Q: What does r²SCAN give for CaIrGaAl(001) (space group C2/m) (thickness t = 21.3 Å)?
A: The vacuum work function is 4.0 eV.

Q: What does r²SCAN give for Pb substituting for In in Ba2InReO6 (space group Fm-3m) (1 in 4) (remark: doubtful: it includes the strain energy of another functional's geometry)?
A: The substitutional energy is 2.2 eV.

Q: What does HSE06 give for divanadium pentoxide (V2O5) (space group P-1) (remark: doubtful: it relaxed to a cell whose proportions differ from the given one's by over 8%)?
A: The cell volume per atom is 14 Å^3/atom.
When V2O5 (Pmmn) is measured, the volume is 12.80 Å³/atom (292 K, diffraction).

Task: estimate the HSE06 result for a neutral missing Se atom (next to 2 Sr and 3 Y) in SrYAgSe3 (space group C2/m) (36-site supercell).
Answer: computed largest Eg near the Fermi energy 1.371 eV and computed energy separation between the highest filled and lowest empty states 1.371 eV

Task: estimate the LDA result for Ru5NiAl6 (space group P4/mmm).
Answer: DOS near EF (about ±0.4 eV) 0.646 states/eV per atom

Q: What does HSE06 give for Ti15In6BiAs2 (space group Fmmm) (remark: doubtful: it includes the strain energy of another functional's geometry)?
A: The energy relative to the composition-weighted average of Ti5In2Bi and Ti5In2As in their I4/mmm forms is 6.219 meV/atom.

Q: What does HSE06 give for In2AlGa2As4Bi (space group C222_1)?
A: The computed bandgap is 0.3 eV.

Q: What does r²SCAN give for Ti4Ag3(110) (space group I4/mmm) (thickness t = 4.1 Å)?
A: The average distance from each atom to its closest neighbor is 2.729 angstrom, the distance between the top and bottom atomic planes of the slab is 2.030 angstrom and the shortest interatomic contact is 2.674 angstrom.

Q: What does rSCAN give for Mg2RhIn (space group Cmcm) (remark: doubtful: it includes the strain energy of another functional's geometry)?
A: The formation energy from the elements is -0.4 eV per atom.

Task: estimate the HSE06 result for TiNiSb(110) (space group F-43m) (thickness t = 8.3 Å).
Answer: DOS near EF (about ±0.2 eV) 0.356 states/eV per atom

Q: What does vdW-DF-cx give for a neutral missing Ru atom in MgRuIrSn (space group F-43m) (32-atom simulation cell, with respect to the elemental phases) (remark: doubtful: it includes the strain energy of another functional's geometry)?
A: The energy of formation is 0.1 eV.

Q: What does rev-vdW-DF2 give for TaNbMoP3(010) (space group Amm2) (thickness t = 9.8 Å) (remark: doubtful: it includes the strain energy of another functional's geometry)?
A: The surface energy per unit area is 2.7 J/m².

Q: What does GGA-PBEsol give for Ta substituting for Mo in Mo3Ir (space group Pm-3n) (4.17% Ta) (remark: doubtful: the cells may differ in a second way, such as a distortion that only some of them made, so their differences needn't come from the stated change)?
A: The DOS near EF (about ±0.4 eV) is 1.052 states/eV per atom.

Task: estimate the PBEsol+DMFT result for a neutral Ge vacancy in Ni9Al2Ge (space group P4/mmm) (48-atom cell).
Answer: maximum long-time d-shell magnetic moment in the paramagnetic phase 0.196 μB and largest unscreened (instantaneous) d-shell local moment 1.017 μB

Task: estimate the BEEF-vdW result for L21 ScNi2Ga(110) (thickness t = 4.2 Å).
Answer: vacuum work function 3.6 eV

Task: estimate the MS-PBEl result for a (010) film of SrLa5Ag6 (about 8 Å thick ({110} on the underlying cubic axes)).
Answer: vacuum work function 2.8 eV